Simulation summary

Q: What does HSE06 hybrid DFT give for Ge3Si2 (I-4m2)?
A: The calculated largest Eg near the Fermi energy is 1.000 eV and the calculated energy gap between occupied and unoccupied states is 1.000 eV.
Experimentally, Si0.4Ge0.6 (alloy, amorphous) has an optical gap of 1.53 eV (film, hydrogenated (about 10 at.% H), E04 gap (absorption 10^4 cm-1), photothermal deflection spectroscopy).

Task: estimate the HSE06 hybrid DFT result for the point defect Cd_Si (6-fold site) in benitoite-type BaSi4O9 (1 in every 8 substituted).
Answer: calculated largest Eg near the Fermi energy 4.999 eV, calculated energy gap between occupied and unoccupied states 0.966 eV, total magnetic moment per cell 2 Bohr magnetons and maximum local spin moment 0.256 Bohr magnetons

Q: What does HSE06 hybrid DFT give for the point defect La_Sr in SrMgSi (Pnma) (1 in every 16 substituted)?
A: The calculated largest Eg near the Fermi energy is 0.287 eV.

Task: estimate the HSE06 hybrid DFT result for Fr3TeSe (P-6).
Answer: calculated largest Eg near the Fermi energy 1.936 eV and calculated energy gap between occupied and unoccupied states 1.936 eV

Task: estimate the DD-PBE0 result for the point defect Bi_Hf in Ca2HfO4 (Pbam) (1 in every 4 substituted) (remark: doubtful: the run may have ended in a false, metastable or unconverged electronic or spin state).
Answer: calculated largest Eg near the Fermi energy 3.073 eV, calculated energy gap between occupied and unoccupied states 0.000 eV, total magnetic moment per cell 0.000 Bohr magnetons and maximum local spin moment 0.000 Bohr magnetons

Task: estimate the r²SCAN+SOC result for the point defect Y_Ca in CaZr2TeO8 (Cmmm) (1 in every 4 substituted).
Answer: calculated largest Eg near the Fermi energy 2.349 eV and calculated energy gap between occupied and unoccupied states 0.000 eV

Task: estimate the HSE06 hybrid DFT result for the point defect Sn_In (site 6 of 7) in In7P4As2Sb (Imm2) (1 in every 14 substituted).
Answer: calculated largest Eg near the Fermi energy 0.331 eV and calculated energy gap between occupied and unoccupied states 0.000 eV

Q: What does r2SCAN meta-GGA give for the neutral point defect V_Se (site 2 of 5) in Cd3Zn3SSe5 (P1) (supercell of 24 atoms)?
A: The calculated largest Eg near the Fermi energy is 1.665 eV and the calculated energy gap between occupied and unoccupied states is 1.665 eV.

Q: What does r2SCAN meta-GGA give for the point defect Au_Ag in delafossite AgAlO2 (R-3m) (1 in every 7 substituted)?
A: The calculated largest Eg near the Fermi energy is 1.782 eV and the calculated energy gap between occupied and unoccupied states is 1.782 eV.
In the lab, undoped AgAlO2 (R-3m) shows an optical gap of 3.6 eV (powder, diffuse reflectance).

Q: What does HSE06 hybrid DFT give for RbTlBr3 (R-3)?
A: The calculated largest Eg near the Fermi energy is 1.766 eV and the calculated energy gap between occupied and unoccupied states is 1.630 eV.

Task: estimate the HSE06 hybrid DFT result for the point defect K_Sc in wolframite-type ScTaO4 (1 in every 8 substituted).
Answer: calculated largest Eg near the Fermi energy 3.033 eV, calculated energy gap between occupied and unoccupied states 2.500 eV, total magnetic moment per cell 2 Bohr magnetons and maximum local spin moment 0.478 Bohr magnetons

Q: What does HSE06 hybrid DFT give for KBi2SbO6 (R3)?
A: The calculated largest Eg near the Fermi energy is 3.809 eV and the calculated energy gap between occupied and unoccupied states is 3.809 eV.

Task: estimate the HSE06 hybrid DFT result for Se substituting for S (site 2 of 3) in Pb3SnS4 (Pmn21) (1 in 16).
Answer: calculated largest Eg near the Fermi energy 0.805 eV and calculated energy gap between occupied and unoccupied states 0.805 eV

Q: What does GW (G₀W₀@r²SCAN) give for the point defect Ti_Sc in K3ScCl6 (R-3) (1 in every 4 substituted) (remark: doubtful)?
A: The calculated largest Eg near the Fermi energy is 3.383 eV.

Task: estimate the HSE06 hybrid DFT result for Mo substituting for Ti in ilmenite NiTiO3 (R-3) (1 in 8) (remark: not the ground state; doubtful).
Answer: calculated largest Eg near the Fermi energy 1.671 eV, calculated energy gap between occupied and unoccupied states 1.671 eV, total magnetic moment per cell 14 Bohr magnetons and maximum local spin moment 1.713 Bohr magnetons

Q: What does HSE06 hybrid DFT give for Cu2InGaS4 (I-42m)?
A: The calculated largest Eg near the Fermi energy is 1.492 eV and the calculated energy gap between occupied and unoccupied states is 1.492 eV.

Task: estimate the HSE06+D3(BJ) result for the point defect I_S (site 5 of 10) in W4MoS10 (R3m) (1 in every 30 substituted).
Answer: calculated largest Eg near the Fermi energy 0.657 eV and calculated energy gap between occupied and unoccupied states 0.000 eV

Task: estimate the HSE06 hybrid DFT result for the neutral point defect V_As (site 3 of 3) in GaAl5PAs5 (R3) (supercell of 24 atoms).
Answer: calculated largest Eg near the Fermi energy 0.995 eV, calculated energy gap between occupied and unoccupied states 0.000 eV, total magnetic moment per cell 1 Bohr magnetons and maximum local spin moment 0.211 Bohr magnetons

Task: estimate the HSE06+D3(BJ) result for the neutral point defect V_S (site 1 of 3) in CaBiBS4 (P-1) (supercell of 28 atoms).
Answer: calculated largest Eg near the Fermi energy 2.212 eV and calculated energy gap between occupied and unoccupied states 2.212 eV

Task: estimate the MVS result for Hg3ZrS2Cl6 (P2_1/c).
Answer: calculated largest Eg near the Fermi energy 3.410 eV and calculated energy gap between occupied and unoccupied states 3.410 eV

Q: What does DFT-LDA give for I substituting for Te (site 3 of 4) in Cd5ZnS2Te4 (P1) (1 in 8)?
A: The calculated largest Eg near the Fermi energy is 0.400 eV and the calculated energy gap between occupied and unoccupied states is 0.000 eV.

Q: What does HSE06 hybrid DFT give for the neutral point defect V_Zn (site 2 of 5) in Mg3Zn5S5Se3 (P3m1) (supercell of 48 atoms)?
A: The calculated largest Eg near the Fermi energy is 2.541 eV and the calculated energy gap between occupied and unoccupied states is 0.000 eV.

Q: What does GW (G₀W₀@r²SCAN) give for Zn2GeSiN4 (I-42m)?
A: The calculated largest Eg near the Fermi energy is 3.341 eV and the calculated energy gap between occupied and unoccupied states is 3.341 eV.

Q: What does r²SCAN+SOC give for Ag3TeSe3Br (R3m)?
A: The calculated largest Eg near the Fermi energy is 1.174 eV and the calculated energy gap between occupied and unoccupied states is 1.174 eV.